With r2SCAN, we obtain for an interstitial F atom in YSi3 in I4/mmm (remark: with the framework broken) a F binding energy (one added atom) of 2.37 eV.

Calculations on Na2SrI4(111) in Cmmm with r2SCAN+rVV10 yield a surface energy γ of 0.3 J m⁻².

Calculations on HgInPSe in Pmn21 with r2SCAN+rVV10 yield a ρ of 6.56 g cm⁻³, an energy above the convex hull of competing phases of 22 meV per atom and a cohesive energy of 2.73 eV per atom.

Calculations on the (201) surface of Y12Bi3SbO28 in C2/m with r2SCAN yield a surface energy γ of 1.1 J m⁻².

Calculations on RbBiSiS4 in P21/c with r2SCAN yield a ρ of 3.92 g cm⁻³, an energy above the convex hull of competing phases of -24 meV per atom and a cohesive energy of 3.72 eV per atom. In experiments on RbBiSiS4 (monoclinic), the density is 4.015 g/cm³ (153 K, X-ray density).

Calculations on ZnMo2Re2S8 in Imm2 with r2SCAN+rVV10 yield an incompressibility of 115 GPa.

With r2SCAN, we obtain for HfTaC2 in R-3m a cell volume per atom of 12 A^3/atom.

Calculations on BaLu2Te4 in Pnma with G0W0@r2SCAN yield a theoretical G₀W₀ gap of 1.80 eV.

Calculations on NbVO5 in P4/nmm with DD-r2SCANH with spin-orbit coupling yield an excess of the smallest direct bandgap over the fundamental bandgap at the DD-r2SCANH level of 0.00 eV.

With an optimally tuned hybrid (PBE-based), we obtain for RbSb2Se4 in P-1 a tuned short-range Fock exchange fraction α of 29.0 % and a mean-square spread of the Wannier orbital chosen for optimal tuning of 2.40 Å².

With r2SCAN+rVV10, we obtain for HgCdOSe in Pca21 a theoretical E_g of 0.0 eV.

With r2SCAN+rVV10, we obtain for 4H(b)-tantalum(IV) selenide a ρ of 8.51 g cm⁻³, an energy above the convex hull of competing phases of 9 meV per atom, a cohesive energy of 5.51 eV per atom and a total density of states (TDOS) at E_F of 0.44 per eV per atom. Measurements on TaSe2 (α) find a density of 8.6 g/cm³.

Calculations on tetragonal NaTaO3 in P4/mbm with r2SCAN yield a cell volume per atom of 12 A^3/atom. As measured, NaTaO3 (Pnma) has a volume of 11.74 Å³/atom (diffraction).

With r2SCAN+D4, we obtain for HoB in R-3m (remark: 4f moments left out; the magnetic order is undecided) a total magnetic moment per atom of 0.0 μB per atom.

Calculations on CaLa3AlS7 in P6_3 with HSE06 yield a theoretical smallest valence-to-conduction band separation at the same k-point of 3.66 eV, a theoretical band gap including spin-orbit coupling of 3.38 eV, a ρ of 4.09 g cm⁻³ and an energy above the convex hull of competing phases of 60 meV per atom.

Calculations on ZrAg2Si2 in I4/mmm with r2SCAN yield a cell volume per atom of 17 A^3/atom.